Compound & Space group & Case & measured & Theory & Result \\
\hline
Al$_{2}$InLaO$_{6}$ & No. 155 & - & - & GW (G0W0 from PBE) & calculated smallest valence-to-conduction band gap at the same k-point 3.450 eV \\
Pb$_{2}$ZnFeO$_{6}$ & No. 146 & at the lattice parameters of FeZnSn$_{2}$O$_{6}$ & - & PBEsol+DMFT & calculated E$_{gap}$ 0.0 eV \\
MgCd3S4 & R3m & - & - & evGW0@r²SCAN & calculated E$_{gap}$ 2.7 eV \\
CO$_{2}$ & No. 9 & - & CO2 (Pa-3): volume 14.82 Å³/atom (150 K, diffraction) & HSE06 & V/N 8 A^3/atom \\